DFT results

MgSnN2 (I-42d) | HSE06 | calculated VBM–CBM gap 2.23 eV [observed: MgSnN2 (alloy, Fm-3m): band gap = 2.3 eV]